Computed values

Task: estimate the HSE03 result for MnCo2Ni9 [P4/mmm].
Answer: mean atomic volume 11.3 A^3/atom

Task: estimate the PET-OMat-S (machine-learned potential) result for Cu5CrAs [P4/mmm, tetragonal] (remark: not the ground state; doubtful: it relaxed to a cell whose proportions differ from the given one's by over 8%).
Answer: Voigt–Reuss–Hill shear modulus 24.86 GPa, aggregate Young's modulus Y (VRH) 69.15 GPa, C11 126.0 GPa, C12 86.15 GPa, C13 100.5 GPa and C33 125.0 GPa

Q: What does HSE06 give for RuAgF6 [R-3] (remark: doubtful)?
A: The reciprocal of the direction-averaged inverse hole effective mass is 2.074 m_e.

Q: What does rev-vdW-DF2 give for N2O (laughing gas) [Pnma, orthorhombic] (remark: doubtful: the differences between the cells may be largely numerical noise or rounding)?
A: The me* is 1.88 m_e.

Task: estimate the HSE06 result for Ti6O [P-31m, trigonal] ((11-20) in-plane biaxial strain of -2.4%).
Answer: density of states within about 0.2 eV of the Fermi energy 0.449 states/eV per atom, ΔE vs. the undeformed cell 16.53 meV atom⁻¹ and mean in-plane stress σ∥ (positive = tensile) -7.474 GPa

Task: estimate the r2SCAN result for L21 AlCo2Ti.
Answer: C12 126.9 GPa, C44 136.3 GPa, maximum site-projected spin moment 0.817 μB, Poisson's ratio (Hill) 0.244, longitudinal sound velocity vl (polycrystalline) 7.207 km/s and transverse elastic wave velocity in the polycrystal 4.194 km/s
In the lab, it shows an ordered moment of 0.35 μB (for Co).

Q: What does HSE03 give for GaIn2Mg3Ba3 [P-62m, hexagonal] ((11-20)-plane biaxial strain: +3%, cell clamped out of plane)?
A: The density of states within about 0.2 eV of the Fermi energy is 0.888 states/eV per atom, the ΔE vs. the undeformed cell is 10.44 meV atom⁻¹ and the mean in-plane stress σ∥ (positive = tensile) is 1.588 GPa.

Task: estimate the r2SCAN result for Ti2ScSrBa2O9 [P-3m1, trigonal].
Answer: crystallographic density Dx 5.477 g/cm^3, mean NN distance 2.136 Å, unit cell dimension a 5.691 Å, cell length c 6.993 Å and average nearest-neighbor distance at the 12-coordinate Sr site 2.825 Å